Simulation summary

[r²SCAN+rVV10] Pd5Te4 (P-3m1): formation energy = -0.3 eV/atom
[r2SCAN] CuMnFeO4 (P4122): formation energy = -1.6 eV/atom
[r²SCAN+rVV10] CrHfO5 (P21): formation energy = -2.6 eV/atom
[HSE06] GdAsO3 (P63/mmc): formation energy = -2.1 eV/atom
[r2SCAN] Tl2W2O7 (P-1): formation energy = -2.0 eV/atom
[r2SCAN] Mg3Mn2H16 (P-4): formation energy = -0.1 eV/atom
[r2SCAN] LiNi4O8 (F-43m): formation energy = -1.1 eV/atom
[r²SCAN+U] FeMoO3 (P-1): formation energy = -1.8 eV/atom
[r²SCAN+rVV10] Ag2Ge2RuS5 (P1): formation energy = -0.3 eV/atom
[r2SCAN] Al6Ge (Cmcm): formation energy = 0.0 eV/atom
[r2SCAN] NiGa2ZrN4 (P3m1): formation energy = -0.8 eV/atom
[r2SCAN] Mn4Co3Ni (P4/mmm): formation energy = -0.1 eV/atom
[r2SCAN] VCrGe2 (Pbam): formation energy = -0.1 eV/atom
[r²SCANh] LiMnO2 (I41/a): formation energy = -2.2 eV/atom; vs experiment: LiMnO2 (Pmmn): formation enthalpy = -839.4 kJ/mol (powder, 300 K)
[r2SCAN] Mo2CoNiPt3 (P63/mmc): formation energy = 0.0 eV/atom
[r²SCAN+rVV10] Cu3Ge2Sb5 (P1): formation energy = 0.0 eV/atom
[r2SCAN] Zr2CrAg (I4/mmm): formation energy = 0.1 eV/atom
[r²SCAN+rVV10] Cu2P2O7 (C2/c): formation energy = -1.8 eV/atom
[r²SCAN+rVV10] In5SnBi3 (P-43m): formation energy = 0.0 eV/atom
[r²SCAN+rVV10] NaCdInBi2 (P2/m): formation energy = -0.2 eV/atom
[r²SCAN+U+rVV10] MnRhO2(SeO3) (P-1): formation energy = -1.2 eV/atom
[r²SCAN+rVV10] Ta2Te5 (C2/m): formation energy = -0.4 eV/atom
[r²SCAN+rVV10] SrGaS3 (Pbca): formation energy = -1.4 eV/atom
[HSEsol] LiZnAsSe4 (I-4): formation energy = -0.5 eV/atom